Simulation summary

compound & symmetry & system & functional & remark & result & measured \\
\hline
monoclinic Hf$_3$GeSi$_2$N$_8$ & Pm, no. 6 & - & PBEsol & - & atomic volume 13 Å^3/atom & - \\
zinc-blende gallium nitride & F-43m, no. 216 & (001)-plane biaxial strain: +2.4%, cell clamped out of plane & PBE+D3(BJ)-ATM & - & elastic strain energy 15.75 meV atom⁻¹; average in-plane normal stress (+ tensile, − compressive) 8.649 GPa & - \\
hexagonal MoWS$_4$ & P-6m2, no. 187 & +3% strain along [11-20], no Poisson relaxation & rev-vdW-DF2 & - & average nearest-neighbor distance ⟨d$_{NN}$⟩ 2.410 angstrom; shortest center-to-vertex distance in the S coordination polyhedron 2.407 angstrom; longest center-to-vertex distance in the S coordination polyhedron 2.433 angstrom & - \\
FeB-type lanthanum monosilicide & Pnma, no. 62 & - & PBEsol & - & formation energy from the elements -0.8 eV atom⁻¹ & formation enthalpy -130 kJ/mol (298 K) \\
hexagonal MoTiLi$_2$O$_4$ & P-6m2, no. 187 & - & SevenNet-l3i5 (machine-learned potential) & - & lowest Γ-point phonon frequency excluding acoustic modes (imaginary reported as negative) -47.99 cm^-1 & - \\
orthorhombic ZnMgO$_2$ & Pmn2$_1$, no. 31 & uniaxial [001] strain of -1.6% & PBE & - & longest center-to-vertex distance in the O coordination polyhedron 2.008 angstrom; average Poisson strain 0.499 % & - \\
monoclinic ZrHfC$_2$ & Cm, no. 8 & - & PBE & - & formation energy from the elements -1.0 eV atom⁻¹ & - \\
orthorhombic MoW$_3$GeSi$_7$ & Amm2, no. 38 & -1.5% (010) biaxial strain & PBE & - & calculated energy gap 0.0 eV & - \\
monoclinic GaInSc$_2$O$_6$ & Cm, no. 8 & uniaxial [010] strain of +1.5% & r2SCAN & doubtful & directional harmonic mean hole mass ⟨1/m$_h$*⟩⁻¹ 1.651 m_0 & - \\
tetragonal RuW & P4/mmm, no. 123 & - & PBEsol & - & mean density of states in a window of roughly ±0.2 eV centred on E$_F$ 0.987 states/eV per atom; mean Fermi speed 5.993 10⁵ m/s & - \\
MoSi2-type AlAu$_2$ & - & under 8 GPa & PBEsol & - & volume change -4.481 % & - \\
tetragonal Ga$_5$P$_2$As$_3$ & I-4m2, no. 119 & -0.8% (001) biaxial strain & GFN1-xTB (tight binding) & - & atomic volume 23 Å^3/atom & - \\
W4SeTe7 & P3m1 & +1% biaxial strain in the (0001) plane & LDA & - & calculated energy gap 0.4 eV & - \\
fluorite-type CoSi2 & Fm-3m & -3% uniaxial strain along [111] & GFN1-xTB (tight binding) & - & atomic volume 14 Å^3/atom & unstrained CoSi2 (Fm-3m): volume 12.87 Å³/atom (diffraction) \\
rhombohedral Ga$_3$In$_2$PSb$_4$ & R3m, no. 160 & - & PET-MAD-S 1.6 (machine-learned potential) & - & shear modulus (VRH average) 25.28 GPa; aggregate Young's modulus Y (VRH) 64.39 GPa; stiffness matrix element C11 80.32 GPa; stiffness matrix element C12 28.56 GPa; stiffness matrix element C13 27.55 GPa; stiffness matrix element C33 100.7 GPa & - \\
rhombohedral PbGeBi$_2$ & R3m, no. 160 & - & LDA & - & mean density of states in a window of roughly ±0.2 eV centred on E$_F$ 0.572 states/eV per atom; mean Fermi speed 8.729 10⁵ m/s & - \\
marcasite-type osmium diantimonide & - & uniaxial [100] strain of -1% & PET-OMat-S (machine-learned potential) & - & elastic strain energy 1.027 meV atom⁻¹; axial stress under uniaxial loading (tensile positive) -1.533 GPa & - \\
cubic PtZrGe & F-43m, no. 216 & - & SCAN & - & lowest Γ-point phonon frequency excluding acoustic modes (imaginary reported as negative) 197.0 cm^-1 & - \\
orthorhombic carbon (C) & Fmmm, no. 69 & uniaxial [100] strain of +1% & optB88-vdW & without LO-TO splitting & highest Γ-point phonon frequency 1540 cm^-1 & C (Fmmm): highest zone-centre phonon 1584 cm⁻¹ (nanostructure, Raman) \\
L12 GaPt$_3$ & Pm-3m, no. 221 & - & PBEsol & doubtful & mean Fermi speed 3.535 10⁵ m/s & - \\
TlAlSb2 & P-4m2 & - & MACE-MPA-0+D3(BJ) (machine-learned potential) & - & formation energy from the elements 0.1 eV atom⁻¹ & - \\
tetragonal SnTh$_2$ & I4/mcm, no. 140 & with the lattice vectors of Th$_2$Ge & PBEsol & - & lowest Γ-point phonon frequency excluding acoustic modes (imaginary reported as negative) 74.52 cm^-1 & - \\
trigonal SnZrS$_4$ & P3m1, no. 156 & - & LDA & - & calculated energy gap 0.8 eV & - \\
KRbH2 & P4/mmm & - & vdW-DF-C09 & without LO-TO splitting & highest Γ-point phonon frequency 795 cm^-1 & - \\